{"compound": "MgZnO2", "space_group": "P4/mmm", "system": "+1.6% biaxial strain in the (110) plane", "observed": "Mg0.5Zn0.5O (alloy): band gap = 4.5 eV (film)", "method": "GW (G₀W₀@PBE)", "theoretical energy gap [eV]": 3.20}
{"compound": "pyrite FeS2", "space_group": "Pa-3", "method": "GGA-PBE", "theoretical energy gap [eV]": 0.39}
{"compound": "Cu2AgSb", "space_group": "P-6m2", "method": "GGA-PBEsol", "theoretical energy gap [eV]": 0.00}
{"compound": "epsilon-ZrH2", "space_group": "I4/mmm", "system": "at 10 GPa", "method": "r2SCAN meta-GGA", "theoretical energy gap [eV]": 0.00}
{"compound": "CaCN2", "space_group": "R-3m", "system": "+0.8% biaxial strain in the (0001) plane", "method": "HSE06@PBE", "theoretical energy gap [eV]": 4.74}
{"compound": "zinc-blende ZnSe", "space_group": "F-43m", "observed": "band gap = 2.7 eV (p-type)", "method": "rSCAN", "theoretical energy gap [eV]": 1.87}
{"compound": "NiB", "space_group": "Cmcm", "observed": "band gap = 0 eV (metallic, no gap)", "method": "DFT-LDA", "theoretical energy gap [eV]": 0.00}
{"compound": "ZnCdTe2", "space_group": "P3m1", "system": "on the lattice of HgZnTe2", "method": "r²SCANh", "theoretical energy gap [eV]": 1.84}
{"compound": "B3 BeTe", "observed": "band gap = 2.8 eV (indirect)", "method": "HSEsol", "theoretical energy gap [eV]": 2.55}
{"compound": "rock-salt SrTe", "observed": "smallest direct gap = 3.6 eV (optical spectroscopy)", "method": "PBE0", "theoretical energy gap [eV]": 3.20}
{"compound": "AlGaSb2", "space_group": "P-4m2", "method": "HSE06@PBE", "theoretical energy gap [eV]": 1.00}
{"compound": "fluorite CdF2", "space_group": "Fm-3m", "observed": "band gap = 8.0 eV (approximate)", "method": "HSE06@PBE", "theoretical energy gap [eV]": 5.10}
{"compound": "AlB2-type NbB2", "space_group": "P6/mmm", "system": "+1% uniaxial strain along [0001]", "observed": "unstrained NbB2 (AlB2 type, P6/mmm): band gap = 0 eV (a metal, no gap)", "method": "GGA-PBEsol", "theoretical energy gap [eV]": 0.00}
{"compound": "ZnO", "space_group": "F-43m", "system": "-3% biaxial strain in the (111) plane", "observed": "unstrained ZnO (zinc blende, F-43m): band gap = 3.27 eV", "method": "r2SCAN meta-GGA", "theoretical energy gap [eV]": 1.12}
{"compound": "cubic BAs", "space_group": "F-43m", "system": "+2.25% biaxial strain in the (001) plane", "observed": "unstrained BAs (zincblende, F-43m): band gap = 1.82 eV", "method": "HSE06 hybrid DFT", "theoretical energy gap [eV]": 1.41}
{"compound": "galena (PbS)", "space_group": "Fm-3m", "system": "+2% biaxial strain in the (001) plane", "observed": "unstrained PbS (NaCl type, Fm-3m): band gap = 0.42 eV", "method": "r2SCAN meta-GGA", "theoretical energy gap [eV]": 0.80}
{"compound": "cubic BiK3", "method": "PBEsol+D3(BJ)", "theoretical energy gap [eV]": 0.25}
{"compound": "rock-salt BaS", "observed": "band gap = 3.88 eV", "method": "HSE06@PBE", "theoretical energy gap [eV]": 3.00}
{"compound": "wurtzite AlN", "observed": "band gap = 6.2 eV (2H, 300 K)", "method": "GGA-PBEsol", "theoretical energy gap [eV]": 4.08}
{"compound": "alpha-Li2O", "system": "-1.2% biaxial strain in the (111) plane", "observed": "unstrained Li2O (Fm-3m): optical gap = 6.6 eV (optical absorption)", "method": "GW (G₀W₀@PBEsol)", "theoretical energy gap [eV]": 7.40}
{"compound": "TiNi2Al", "space_group": "Fm-3m", "observed": "band gap = 0 eV (Heusler, a metal, no gap)", "method": "DFT-LDA", "theoretical energy gap [eV]": 0.00}
{"compound": "RbBiS2", "space_group": "R-3m", "system": "on the lattice of KBiS2", "observed": "unstrained RbBiS2 (R-3m): band gap = 1.36 eV (300 K, thermal gap)", "method": "HSE06@PBE", "theoretical energy gap [eV]": 1.99}
{"compound": "LiF", "space_group": "Fm-3m", "system": "+1% uniaxial strain along [001]", "observed": "unstrained LiF (Fm-3m): band gap = 13.6 eV (direct, at zone centre)", "method": "GGA-PBE", "theoretical energy gap [eV]": 8.63}
{"compound": "zinc-blende CdTe", "space_group": "F-43m", "system": "+1.5% biaxial strain in the (001) plane", "observed": "unstrained CdTe (F-43m): band gap = 1.45 eV (298 K)", "method": "GGA-PBE", "theoretical energy gap [eV]": 0.48}